Computed values

Co2SbAsS2 (space group P21), (001) surface, 11.5 Å film
functional: PBE
surface energy σ: 0.84 J/m2

trigonal platinum mercury selenide (Pt2HgSe3) (space group P-3m1), V(Se)^0 defect, supercell of 36 atoms
functional: r2SCAN
density of electronic states g(E) within roughly 0.4 eV on either side of the Fermi level: 0.208 states/eV per atom

hexagonal titanium germanide (Ti5Ge3) (space group P6_3/mcm), Ge(i)^0 defect, supercell of 32 atoms
functional: PBEsol
maximum change in position of a host atom: 0.158 Å

rock salt tantalum monocarbide (space group Fm-3m)
functional: LDA
remark: doubtful: it includes the strain energy of another functional's geometry
enthalpy of formation: -0.73 eV per atom
measured: formation enthalpy -144.63 kJ/mol (298 K)

rhombohedral TiGePTe2 (space group R3m), 2D form, 1L
functional: PBE+D3(BJ)
energy of cleavage: 0.57 J/m2

wurtzite aluminum nitride(11-20) slab, film thickness 7.8 Å
functional: PBE
calculated bandgap: 2.70 eV
measured: bulk AlN (adamantine, P63mc): band gap 6.2 eV (300 K)

hexagonal InS (indium monosulfide) (space group P-6m2)
functional: PBE+D3(BJ)
a: 3.871 Å
c-axis lattice parameter: 16.00 Å
ρ: 4.699 g/cm³
mean nearest-neighbour distance: 2.528 Å
mean interlayer d-spacing: 8.001 Å
measured: InS (orthorhombic, Pnnm): density 5.2 g/cm³ (298 K)

monoclinic W3S4Se2 (space group Cm)
functional: PBE+D3(BJ)
calculated minimum vertical band gap: 1.651 eV

monoclinic Al2ScB5N8 (space group Cm)
functional: PBEsol
hole effective mass (harmonic mean over directions): 2.450 m₀

tetragonal ordered Cd0.5Hg0.5Te (space group P-4m2)
functional: PBE
ρ: 6.447 g/cm³
mean nearest-neighbour distance: 2.872 Å
avg. distance from Hg to its 4 NNs: 2.881 Å
avg. distance from Cd to its 4 NNs: 2.869 Å

rock salt lead(II) selenide(1 1 0) slab (space group Fm-3m), film thickness 8.8 Å
functional: RPBE
conduction band minimum below the vacuum level: 3.33 eV
measured: PbSe (Fm-3m): electron affinity 4.2 eV

trigonal NiTeSe(11-20) slab (space group P3m1), film thickness 5.5 Å
functional: r²SCAN+rVV10
density of electronic states g(E) within roughly 0.2 eV on either side of the Fermi level: 0.636 states/eV per atom

pyrite-type platinum dibismuthide (space group Pa-3)
functional: AM05
density of electronic states g(E) within roughly 0.4 eV on either side of the Fermi level: 0.360 states/eV per atom

tetragonal lanthanum vanadate(1 0 0) slab (space group I4_1/amd), film thickness 7.5 Å
functional: PBEsol
remark: doubtful: it includes the strain energy of another functional's geometry
surface energy σ: 0.46 J/m2

hexagonal tantalum niobium nitride (Ta2NbN3) (space group P-6), V(Ta)^0 defect (3-fold site), supercell size: 36 atoms, reference: pure elements
functional: PET-OMat-S (machine-learned potential)
E_form: 3.53 eV

double perovskite BYNO
functional: PBEsol
enthalpy of formation: -3.19 eV per atom

Mg3Cu5 (space group C222)
functional: LDA
enthalpy of formation: -0.02 eV per atom

zinc blende gallium(III) nitride(1 1 0) slab, film thickness 8.0 Å
functional: PBE0@PBE
calculated bandgap: 3.46 eV
measured: bulk GaN (F-43m): band gap 3.28 eV

hexagonal hafnium tungsten nitride (HfWN2) (space group P-6m2), V(N)^0 defect, supercell size: 36 atoms, reference: pure elements
functional: MACE-MPA-0 (machine-learned potential)
E_form: 2.03 eV

MnP-type nickel monosilicide(1 0 0) slab, film thickness 12.8 Å
functional: PBEsol
mean nearest-neighbour distance: 2.263 Å
distance between the top and bottom atomic planes of the slab: 11.81 Å
shortest interatomic distance: 2.221 Å

hexagonal Sr-Au compound SrAu2(11-20) slab (space group P6/mmm), film thickness 4.8 Å
functional: SevenNet-l3i5 (machine-learned potential)
surface energy σ: 0.56 J/m2

rhombohedral rubidium yttrium sulfide (RbYS2) (space group R-3m), (11-20) slab, film thickness 8.2 Å
functional: PBEsol
VBM depth below vacuum: 4.53 eV

orthorhombic ordered Hf0.5Zr0.5N(1 0 0) slab (space group Pmmn), film thickness 6.3 Å
functional: r2SCAN
work function Φ: 3.97 eV

orthorhombic Ta2O5 (tantalum(V) oxide) (space group Pmmn)
functional: AM05
remark: doubtful: it includes the strain energy of another functional's geometry
enthalpy of formation: -2.85 eV per atom
measured: Ta2O5 (β, orthorhombic): formation enthalpy -2047.3 kJ/mol

hexagonal BiRu3Hf3AsP (space group P-6)
functional: PBE
atomic volume: 17.4 Å3/atom

tetragonal lanthanum copper silicide (La2CuSi) (space group P4/mmm), (1 1 0) slab, film thickness 10.3 Å
functional: LDA
calculated bandgap: 0.00 eV

monoclinic ordered Zr0.5Ti0.5O2 (space group P2_1)
functional: PBE
a: 5.030 Å
b lattice parameter: 5.090 Å
c-axis lattice parameter: 5.216 Å

monoclinic lithium metazirconate(0 1 0) slab, film thickness 4.5 Å
functional: HSE06@PBE
VBM depth below vacuum: 5.87 eV

tetragonal ordered Na0.5Li0.5H (space group P4/mmm)
functional: GW (G0W0@PBEsol)
calculated bandgap: 5.64 eV

tetragonal barium lead titanium oxide (BaPbTi2O6) (space group I4mm)
functional: HSE06
calculated bandgap: 3.18 eV

Ti3WSi8 (space group C2), neutral W-on-Ti antisite (site 2 of 2), 36-atom cell
functional: r2SCAN
density of electronic states g(E) within roughly 0.4 eV on either side of the Fermi level: 0.378 states/eV per atom

trigonal ordered SnS1.5Te0.5 (space group P3m1), Sn(S)^0 defect (site 2 of 3), supercell size: 24 atoms, reference: pure elements
functional: PBE+D3(BJ)
E_form: 1.03 eV